Calculated properties

4H-SiC, Mn$_{i}$ diffusion, charge state +2, unpaired electrons: 5 by r2SCAN => migration energy in the (0 0 1) plane 2.34 eV, migration barrier ΔE$_m$ in all three dimensions (upper limit) 2.55 eV
KIO$_4$ (No. 88), potassium-site vacancy (V$_{K}$) by r2SCAN with HSE06 band edges (remark: further charges may be stable) => number of singly occupied orbitals in the 0 charge state 1, number of singly occupied orbitals in the -1 charge state 0.00
wurtzite GaN (P63mc), Li on Ga's site next to Zn on Ga's site by r2SCAN => ε(-/2-) − E$_v$ 0.61 eV, ε(2-/3-) − E$_v$ 1.55 eV
Ti$_{2.5}$Nb$_{2.5}$Te$_4$ (No. 87), random alloy by r2SCAN => E$_{mix}$ -2.7 meV atom⁻¹, interaction parameter Ω -0.019 eV per shared site, total spin moment per atom 0.00 μ_B/atom, ρ$_{calc}$ 7.28 g/cm³, departure of the cell volume from Vegard's law (positive if larger) -7.1 %
ScInW$_2$O$_8$ (0001) (No. 164), terminated by half a layer of In over O by r2SCAN+U => change in distance of the outermost In atoms from the slab midplane on relaxation -0.28 Å
chalcopyrite BeGeAs$_2$ by r2SCAN with HSE06 band edges => p-type pinning energy E$_{pin}$(p) − E$_{VBM}$ -0.46 eV, n-type doping limit (E$_{CBM}$ − E$_F$) 0.12 eV
monoclinic HfO$_2$, barium–indium complex (Ba$_{Hf}$–In$_{Hf}$) by HSE06 (remark: the host may rearrange around Ba_Hf–In_Hf(-1); the host may rearrange around Ba_Hf(0)) => E$_b$ for Ba$_{Hf}$[0] + In$_{Hf}$[-] -> (Ba$_{Hf}$–In$_{Hf}$)[-] (positive if bound) 0.91 eV
Ti$_3$ZnC (100) (No. 221), terminated by TiZn over Ti$_2$C by r2SCAN => E$_{vac}$ − E$_F$ 3.24 eV
Ba3S4I2 (C2/c), (11-1) surface, ending in I over Ba, from the bulk band edges by r2SCAN+rVV10 => ionization energy 5.02 eV
hawleyite (CdS) by r2SCAN => volume 25.4 Å^3/atom [experimental value: volume = 24.81 Å³/atom (diffraction)]
C$_{20}$H$_{28}$N$_8$Na$_2$NiO$_6$ (101) (No. 2), terminated by 2 H over C$_2$NH$_2$ (out of C$_4$ONH$_5$), NH$_2$, C, H, C, NH$_2$, C$_2$OH$_3$ (out of C$_4$ONH$_5$), C$_2$N, C$_2$OH and O by r2SCAN+rVV10 => energy of the lowest unoccupied surface state below the CBM 0.95 eV, directionally averaged tensile surface stress 0.1 N/m
Lu$_{0.125}$Sc$_{0.875}$VO$_4$ (No. 141), random alloy by r2SCAN => volume 11.8 Å^3/atom